trigonal AuGeNbO5 (space group P3) by r²SCAN → enthalpy of formation -1.87 eV per atom
hexagonal BeO (space group P6_222) by r²SCAN → enthalpy of formation -2.53 eV per atom [observed: BeO (α, P63mc): formation enthalpy = -145.4 kcal/mol, or -3.153 eV/atom (298 K)]
1T-GeS2 (space group P-3m1) by vdW-DF-cx → enthalpy of formation -0.29 eV per atom [observed: GeS2 (P21/c): formation enthalpy = -125 kJ/mol (at 298 K, by fluorine bomb calorimetry)]
Ti2RuO6 (space group P42/mnm) by r²SCAN+U → enthalpy of formation -2.58 eV per atom